{"formula": "Ca2H2O3", "sg": "P-3m1", "case": "-0.8% [11-20] uniaxial strain", "xc": "DFT-HSE06", "calculated minimum vertical band gap [eV]": 5.684, "50th-percentile optical transition energy [eV]": 11.75}
{"formula": "GeI3", "sg": "R-3", "case": "on the lattice of SiI3", "xc": "optPBE-vdW", "calculated Eg [eV]": 1.53}
{"formula": "IrPd3Y2", "sg": "R-3m", "xc": "PET-OMat-S (machine-learned potential)", "E_form [eV/atom]": -0.77}
{"formula": "Pt3PdGe4", "sg": "Pm", "xc": "DFT-PBEsol", "min. optical phonon freq. at Γ (imag. as negative) [cm-1]": 61.11}
{"formula": "CdPb3Se4", "sg": "Amm2", "case": "at 4 gigapascals", "xc": "TASK", "absorption edge at α = 10 μm⁻¹ [eV]": 2.256, "R at 589 nm [%]": 39.31, "n at 193 nm": 1.276, "extinction coefficient k at 193 nm": 2.073}
{"formula": "CNTa2", "sg": "P3m1", "xc": "DFT-r2SCAN", "volume per atom [Å^3/atom]": 13.5}
{"formula": "F6NO2P", "sg": "C2/m", "case": "at 0.5 gigapascals", "xc": "rev-vdW-DF2", "volume per atom [Å^3/atom]": 11.5}
{"formula": "SiTe2", "sg": "I4/mcm", "case": "at 1.5 gigapascals", "xc": "WC", "volume per atom [Å^3/atom]": 24.3}
{"formula": "GeMn3", "sg": "P63/mmc", "case": "at 8 gigapascals", "xc": "SOGGA", "calculated Eg [eV]": 0.00, "experiment": "GeMn3 (phase not stated) at ambient pressure: band gap = 0 eV (a metal, no gap)"}
{"formula": "AlBIn2P4", "sg": "Amm2", "xc": "TPSS", "calculated minimum vertical band gap [eV]": 0.332}
{"formula": "BaO6SnV2", "sg": "P4/mmm", "xc": "DFT-PBEsol", "remark": "doubtful", "E_form [eV/atom]": -2.38}
{"formula": "InPSTe2", "sg": "Imm2", "case": "at 2 gigapascals", "xc": "DFT-r2SCAN", "volume per atom [Å^3/atom]": 25.4}
{"formula": "BaO6SrZn4", "sg": "C2/m", "xc": "DFT-HSE06", "calculated minimum vertical band gap [eV]": 2.869}
{"formula": "CaFO", "sg": "C2/m", "xc": "r²SCAN+rVV10", "electron effective mass [m_e]": 1.29}
{"formula": "B1 MgTe", "xc": "DFT-PBEsol", "volume per atom [Å^3/atom]": 25.7, "experiment": "MgTe (P63mc): volume = 32.42 Å³/atom (diffraction)"}
{"formula": "Al4Ga2P3Sb3", "sg": "P-4m2", "case": "under biaxial strain of -1.2% in the (001) plane", "xc": "TASK", "harmonic average of the effective mass of holes over crystal directions [m_e]": 0.244}
{"formula": "Na2SSe", "sg": "P63mc", "case": "under biaxial strain of +1.6% in the (10-10) plane", "xc": "DFT-PBEsol", "calculated Eg [eV]": 0.64}
{"formula": "Ag2HgS2Se2Si", "sg": "Fmm2", "xc": "DFT-PBEsol", "E_form [eV/atom]": -0.29}
{"formula": "In2Lu6Pd", "sg": "P-62m", "xc": "DFT-PBEsol", "E_form [eV/atom]": -0.43}
{"formula": "Cd2La3O8Y", "sg": "Amm2", "xc": "DFT-HSE06", "absorption edge at α = 10 μm⁻¹ [eV]": 4.944, "R at 589 nm [%]": 13.96, "n at 589 nm": 2.193, "extinction coefficient k at 589 nm": 0.000, "n at 193 nm": 2.775, "extinction coefficient k at 193 nm": 1.053}
{"formula": "Ag2HgSeSiTe3", "sg": "P1", "xc": "DFT-PBEsol", "calculated Eg [eV]": 0.17}
{"formula": "Se6TlU2", "sg": "Immm", "case": "+3.6% equibiaxial strain in (001), other strain components zero", "xc": "CHGNet 0.3.0 (machine-learned potential)", "strain energy per atom [meV atom⁻¹]": 10.83, "mean in-plane stress σ∥ (positive = tensile) [GPa]": 1.696}
{"formula": "SSc4Se5", "sg": "C2/m", "case": "+1.6% [100] uniaxial strain", "xc": "PET-OMAD-S (machine-learned potential)", "strain energy per atom [meV atom⁻¹]": 1.741, "uniaxial normal stress (compression negative) [GPa]": 1.514}
{"formula": "F2Ir2SeTe", "sg": "P3m1", "case": "P3m1 ordering, 25% unlike pairs", "xc": "rev-vdW-DF2", "calculated Eg [eV]": 0.00}
{"formula": "GaO6Y3", "sg": "Cmc21", "case": "under biaxial strain of +2% in the (001) plane", "xc": "DFT-r2SCAN", "electron effective mass [m_e]": 0.47}
{"formula": "F6Li2Zr", "sg": "P-31m", "xc": "DFT-PBEsol", "bulk modulus K [GPa]": 60}
{"formula": "Ni5Sc4Y", "sg": "P4/mmm", "xc": "MACE-MPA-0 (machine-learned potential)", "arithmetic mean of the Voigt and Reuss shear moduli [GPa]": 41.31, "Hill Young's modulus EH [GPa]": 109.1, "C11 [GPa]": 172.4, "C12 [GPa]": 65.99, "C13 [GPa]": 65.33, "C33 [GPa]": 174.0}
{"formula": "InOTi3", "sg": "Cmcm", "xc": "DFT-PBEsol", "volume per atom [Å^3/atom]": 14.6}
{"formula": "HfScY2Zn12", "sg": "P-6m2", "xc": "rSCAN", "remark": "doubtful: it includes the strain energy of another functional's geometry", "E_form [eV/atom]": -0.30}
{"formula": "Al3Sb2As", "sg": "Cmcm", "case": "+2.4% uniaxial strain along [001]", "xc": "DFT-PBEsol", "volume per atom [Å^3/atom]": 21.6}
{"formula": "FNdTe", "sg": "P4/nmm", "xc": "DFT-PBEsol", "density of electronic states g(E) within roughly 0.2 eV on either side of the Fermi level [states/eV per atom]": 2.744, "spin polarization near EF [%]": 94.39, "largest atomic spin magnetic moment [μ_B]": 3.007}
{"formula": "CS2", "sg": "P42/mnm", "case": "at 0.5 gigapascals", "xc": "HSE03", "calculated Eg [eV]": 3.61}